{"formula": "TiSi (010) surface", "sg": "#65", "case": "6.2 Å thick", "xc": "revPBE", "electron work function [eV]": 3.19}
{"formula": "HfSiC2 (11-20) surface", "sg": "#160", "case": "9.9 Å thick", "xc": "PBE", "ionization potential (IP) [eV]": 3.71}
{"formula": "anatase HfO2", "sg": "I41/amd", "case": "(001) surface, 13.1 Å film", "xc": "r²SCAN", "ionization potential (IP) [eV]": 6.16}
{"formula": "Al3As2Bi", "sg": "I-4m2", "case": "(100) surface, 8.3 Å film", "xc": "LAK", "computed band gap [eV]": 0.75}
{"formula": "Hf3CN2", "sg": "Immm", "xc": "PBE", "average distance from C to its 6 nearest neighbors [Å]": 2.273}
{"formula": "GeBiSbTe4", "sg": "#160", "case": "free-standing 2D crystal, 1-layer-thick film", "xc": "r²SCAN", "remark": "doubtful", "CBM depth below vacuum [eV]": 4.75}
{"formula": "CrMo", "sg": "#221", "xc": "AM05", "remark": "doubtful", "average DOS within approximately ±0.4 eV of the Fermi level [states/eV per atom]": 0.711, "direction-averaged Drude plasma frequency [eV]": 6.025, "ρ × λ (directional average) [10⁻¹⁶ Ω m²]": 6.420}
{"formula": "2H-AgAlO2", "case": "neutral hydrogen interstitial, supercell of 32 atoms", "xc": "HSEsol", "computed gap between the highest occupied and lowest unoccupied levels [eV]": 0.000}
{"formula": "orthorhombic PdSi (010) surface", "case": "6.8 Å thick", "xc": "PW91", "average DOS within approximately ±0.2 eV of the Fermi level [states/eV per atom]": 0.325}
{"formula": "Zr3Ti4NbN8", "sg": "#6", "case": "nitrogen-site sulfur (site 3 of 8), doped with 12.5% sulfur", "xc": "PBEsol", "average DOS within approximately ±0.4 eV of the Fermi level [states/eV per atom]": 0.374}
{"formula": "orthorhombic FeB4", "xc": "PBEsol", "remark": "doubtful", "average DOS within approximately ±0.4 eV of the Fermi level [states/eV per atom]": 0.314}
{"formula": "InGaP2 (11-20) surface", "sg": "#156", "case": "8.0 Å thick", "xc": "PBEsol", "γ_surf [J m⁻²]": 0.62}
{"formula": "In2GaAlSb4", "sg": "#1", "case": "gallium-site germanium, site fraction 1/4", "xc": "r²SCAN", "remark": "doubtful", "substitutional energy [eV]": 1.21}
{"formula": "WSSe", "sg": "R3m", "case": "sheet, 3 layers", "xc": "PBE+D3(BJ)", "computed band gap [eV]": 0.26, "experimental value": "WSSe (R3m): optical gap = 1.84 eV (film, 1 layer, photoluminescence band centre)"}
{"formula": "Ti4Ni4GeSi3", "sg": "#6", "case": "nickel-site silver (site 1 of 4), doped with 25% silver", "xc": "LDA", "remark": "doubtful: the average over energy may be far from the value at the Fermi level itself, and can even change the other way", "average DOS within approximately ±0.4 eV of the Fermi level [states/eV per atom]": 0.545}
{"formula": "Ge2Sc2Te5", "sg": "P-3m1", "xc": "SevenNet-l3i5 (machine-learned potential)", "remark": "doubtful: it includes the strain energy of another functional's geometry", "formation enthalpy [eV atom⁻¹]": -0.67}
{"formula": "InAl2BP4", "sg": "P3m1", "case": "(11-20) surface, 5.6 Å film", "xc": "PBEsol+D3", "CBM depth below vacuum [eV]": 4.76}
{"formula": "Al6AsP2Sb3", "sg": "Cm", "xc": "PBE", "volume per atom [Å^3/atom]": 25.7}
{"formula": "TaMo", "sg": "#65", "case": "tantalum-site scandium, site fraction 1/16", "xc": "PBEsol", "substitutional energy [eV]": 1.13}
{"formula": "Hf2AlRu3", "sg": "#164", "xc": "PBEsol", "compression modulus [GPa]": 218}
{"formula": "CdHgZnTe3 (100) surface", "sg": "#44", "case": "6.7 Å thick", "xc": "r²SCAN", "CBM depth below vacuum [eV]": 3.82}
{"formula": "HfWTi2O8", "sg": "#25", "xc": "r²SCAN", "average DOS within approximately ±0.4 eV of the Fermi level [states/eV per atom]": 0.133}
{"formula": "MgZn3Sn2O8", "sg": "#166", "xc": "rigid-ion Morse (force field)", "compression modulus [GPa]": 156}
{"formula": "InGaTe2", "sg": "#187", "xc": "r2SCAN+D3(BJ)", "volume per atom [Å^3/atom]": 33.2}